DFT results

In2Al5 in C2/m | DFT-LDA | cell volume per atom: 18.9 Å^3/atom
MoAg in Cmmm, no. 65, (010) in-plane biaxial strain of -1.2% | DFT (PBEsol) | cell volume per atom: 15.6 Å^3/atom
Ta3Al5 in P4/mmm | DFT (PBEsol) | cell volume per atom: 16.0 Å^3/atom
BaScInSi₂ in Cmmm, no. 65, (001) in-plane biaxial strain of +1.2% | DFT (PBE) | cell volume per atom: 25.4 Å^3/atom
W₆Mo in R3̄, no. 148, (0001) in-plane biaxial strain of +1.5% | GFN1-xTB (tight binding) | cell volume per atom: 17.6 Å^3/atom
Na₃Cu₅O₄ in Cm, no. 8, (001) in-plane biaxial strain of -0.8% | DFT (PBEsol) | cell volume per atom: 13.6 Å^3/atom
MnFe₃ in C2/m, no. 12 | MEAM (force field) | cell volume per atom: 11.9 Å^3/atom
InGaMgO₄ in R3m, no. 160 | MACE-MPA-0 (machine-learned potential) | cell volume per atom: 12.1 Å^3/atom
Ba2ZrTiO6 in Fm-3m | MACE-MPA-0 (machine-learned potential) | cell volume per atom: 14.2 Å^3/atom
ZrGeO4 in Pmn21, +1.5% biaxial strain in the (100) plane | DFT (PBE) | cell volume per atom: 11.6 Å^3/atom; vs lab value: unstrained ZrGeO4 (I41/a): volume = 10.41 Å³/atom (diffraction)
TaAs₂ (tantalum diarsenide) in C2/m, no. 12, (010) in-plane biaxial strain of +0.8% | PW91 | cell volume per atom: 18.6 Å^3/atom
ZrWO5 in Pm | DFT (PBEsol) | cell volume per atom: 13.7 Å^3/atom
AgAuO in P4/mmm, at 2.5 GPa | DFT (PBE) | cell volume per atom: 16.1 Å^3/atom
Pd₃Ag₃Sn₂ in Pmm2, no. 25, (100) in-plane biaxial strain of -1.6% | PET-MAD-S 1.6 (machine-learned potential) | cell volume per atom: 17.0 Å^3/atom
Cu₂CoInF₇ in Imma, no. 74 | PBE+U | cell volume per atom: 13.8 Å^3/atom
Ta2NbSi6 in C222, +0.8% biaxial strain in the (001) plane | PET-OMAD-S (machine-learned potential) | cell volume per atom: 14.5 Å^3/atom